DFT results

GaInZnS4 (I-4); r2SCAN+rVV10; volume 22 Å³/atom
η-Zn3Ti3O, (100) facet; PBEsol; surface energy 2.1 J/m2
Ca5Ge3O11 (P-1); r2SCAN+rVV10; volume 13 Å³/atom [experiment: volume = 13.60 Å³/atom (diffraction)]
Bi4AuDy2 (P-4m2); r2SCAN+rVV10; bulk modulus 69 GPa